First-principles data

PbBi2O6 (P-31m) | MACE-MPA-0 (machine-learned potential) | bulk modulus: 66 GPa
FeBr2 (C2/m) | EV93 (remark: not the ground state) | largest on-site spin moment: 3.506 Bohr magnetons [observed: FeBr2 (P-3m1): ordered moment = 3.9 μB (for Fe)]